First-principles data

Heusler TiFe2Sn (space group Fm-3m), neutral tin on the titanium site, 32-atom cell
functional: DFT (r2SCAN)
electronic density of states near the Fermi level (within about 0.4 eV): 0.319 states/eV per atom

InGaSe2, neutral selenium monovacancy (next to 3 In) in a sheet, under +2% of biaxial strain in its plane, 36-atom cell
functional: HSE06@PBE
remark: doubtful
EA: 4.08 eV

Hf2S3Se (space group Cm), atomically thin sheet, 1 layer
functional: DFT-LDA
hole effective mass (harmonic mean over directions): 0.201 m_e

GeSe2, (110) slab, about 7 Å thick
functional: DFT (r2SCAN)
remark: doubtful
DOS at EF: 0.339 states/eV per atom

NaLaO2 (space group R-3m), mercury substitutional on sodium, 1 in 7
functional: DFT (PBEsol)
substitution energy E_sub: 2.88 eV

LaMn2Si2 (space group I4/mmm), (101) facet, 7.4 Å film
functional: DFT (PBEsol)
γ_surf: 1.84 J m⁻²

SiTe2 (space group I-42d)
functional: PW91
highest phonon frequency at q = 0 for the cell used in the calculation: 363.4 1/cm

GaAlNP (space group R3m)
functional: DFT-LDA
polycrystalline shear modulus in the Voigt-Reuss-Hill approximation: 55.14 GPa
Young's modulus (Voigt–Reuss–Hill average): 142.5 GPa
C11: 182.6 GPa
C12: 75.19 GPa
C13: 65.65 GPa
C33: 261.1 GPa

face-centered cubic Au, (001) facet, 10.3 Å film
functional: revPBE+D3(BJ)
workfunction: 4.97 eV
experimental value: work function 5.47 eV (fcc, single crystal, (001) face)

Hf2ZrSe6 (space group C2/m), sheet, 2 layers
functional: HSE06@PBE
calculated minimum direct energy gap: 1.346 eV

Pt2SSe3 (space group Pm), antimony substitutional on platinum (next to 2 S and 4 Se), 12.5% Sb
functional: r2SCAN+D3(BJ)
electronic density of states near the Fermi level (within about 0.4 eV): 0.284 states/eV per atom

CoCuAl2 (space group Pmn21), (100) facet, 8.3 Å film
functional: DFT-LDA
calculated band gap: 0.00 eV

W2MoGe6 (space group C222)
functional: PET-MAD-S 1.6 (machine-learned potential)
ΔHf: 0.08 eV atom⁻¹

Al2SiO5 (space group Cmcm)
functional: DFT (PBEsol)
polycrystalline shear modulus in the Voigt-Reuss-Hill approximation: 122.4 GPa
Young's modulus (Voigt–Reuss–Hill average): 310.2 GPa
ν (Hill average): 0.268
longitudinal acoustic velocity (polycrystalline average): 10.32 km/s
transverse elastic wave velocity in the polycrystal: 5.812 km/s
ΘD (elastic): 915.9 K
experimental value: Al2SiO5 (Pnma): Debye temperature 900 K (calorimetric, adiabatic calorimetry below about 20 K); Al2SiO5 (andalusite, Pnnm): longitudinal speed of sound 9.763 km/s (single crystal, Voigt average from single-crystal constants, Brillouin scattering), transverse speed of sound 5.651 km/s (single crystal, Voigt average from single-crystal constants, Brillouin scattering); Al2SiO5 (sillimanite, Pnma): shear modulus 91.5 GPa (single crystal, 298 K, isotropic aggregate value), Young's modulus 235.9 GPa, Poisson's ratio 0.2705 (single crystal, isotropic average)

CaCd2P2 (space group P-3m1), C substituting for P, 1 in 12
functional: DFT (PBEsol)
cell length a: 4.195 Å
length of lattice vector c: 6.927 Å
mean distance between the dopant and its 7 nearest neighbours: 2.555 Å
change in average atomic volume: -2.358 %

TaVNbWO8 (space group Imm2)
functional: PET-OMat-S (machine-learned potential)
polycrystalline shear modulus in the Voigt-Reuss-Hill approximation: 73.41 GPa
Young's modulus (Voigt–Reuss–Hill average): 194.5 GPa
highest phonon frequency at q = 0 for the cell used in the calculation: 767.1 1/cm

SrAg2As2 (space group P4/nmm), (100) surface, 8.8 Å film
functional: PET-OMat-S (machine-learned potential)
γ_surf: 0.61 J m⁻²

TaNbCN (space group Cm), (010) facet, 7.5 Å film
functional: DFT (PBE)
electronic density of states near the Fermi level (within about 0.2 eV): 0.690 states/eV per atom

Zn4S3Te (space group Amm2)
functional: optB88-vdW
ΔHf: -0.71 eV atom⁻¹

In2ScAlO6 (space group Cm)
functional: PW91
ΔHf: -2.33 eV atom⁻¹

chalcopyrite CdSnAs2, (110) facet, 6.5 Å film
functional: DFT (PBEsol)
mean distance to the closest neighbouring atom: 2.598 Å
film thickness t from the outermost nuclear positions: 5.029 Å
minimum interatomic distance: 2.535 Å

ZrGeSi (space group Fdd2), (010) facet, 11.4 Å film
functional: optB88-vdW
electronic density of states near the Fermi level (within about 0.2 eV): 0.524 states/eV per atom

HfSnO4 (space group P21/m), (010) surface, 5.2 Å film
functional: PBE0@PBE
EA: 3.92 eV

TaSnSe4 (space group P2/m), atomically thin sheet, 2 layers
functional: DFT-LDA
workfunction: 5.58 eV